DFT results

1. lithium ruthenium oxide (Li$_{2}$RuO$_{3}$) [C2/m, #12]: r²SCAN+DMFT at 600 K, paramagnetic maximum DMFT instantaneous local moment √⟨m_z²⟩ 1.59 μ_B, DMFT long-time local moment along one axis in the paramagnetic state, maximum over sites 0.62 μ_B, paramagnetic DMFT band gap 0.0 eV [experiment: Li2RuO3 (monoclinic dimerized honeycomb (valence bond crystal), P21/m): band gap 0.11 eV (single crystal, 300 K, infrared reflectance with Tauc-Lorentz fit)]
2. nickel oxide (Ni$_{5}$O$_{6}$) [C2/m, #12]: r²SCANh computed E$_{g}$^dir 1.41 eV, ρ 6.22 g/cm³, formation energy with respect to competing phases 52 meV per atom
3. Mn2Ga [I4/mmm]: r²SCAN site magnetic moment (max.) 3.68 μ_B, magnetisation μ$_{0M}$ 0.00 T, magnitude of the spin polarization at the Fermi level 0.00 %, energy by which FM order is favored over the best competing order -23 meV per magnetic atom [experiment: Mn2Ga (phase not stated): saturation magnetisation 0.59 T (298 K)]
4. MgZr(PO$_{4}$)$_{2}$·4H$_{2}$O [P-1, #2]: r²SCAN+rVV10 enthalpy of formation -2.0 eV atom⁻¹
5. Zr5S2 [C2/c]: r²SCAN shear modulus of elasticity 46 GPa, elastic modulus (E) 124 GPa
6. iron aluminum fluoride (FeAlF$_{5}$) [Immm, #71]: r²SCAN+U volume 12 Å³/atom [experiment: volume 11.71 Å³/atom (diffraction)]
7. α-Al2O3 [R-3c]: HSE computed E$_{g}$^dir 8.10 eV [experiment: band gap 9.0 eV (α (corundum), approximate value)]
8. potassium iridium selenide (KIrSe$_{2}$) [P-3m1, #164]: r²SCAN bulk modulus K 65 GPa
9. platinum chromium oxide (PtCrO$_{4}$) [Cmmm, #65]: HSE volume 10 Å³/atom
10. intermetallic Zr$_{2}$Al$_{3}$ [Fdd2, #43], (1 0 0) face: r²SCAN work function Φ 3.9 eV
11. orthoferrite TbFeO$_{3}$: HSE (remark: 4f levels left out) computed E$_{g}$^dir 3.61 eV
12. Y3Fe [Pnma], no spin: r²SCAN enthalpy of formation 0.2 eV atom⁻¹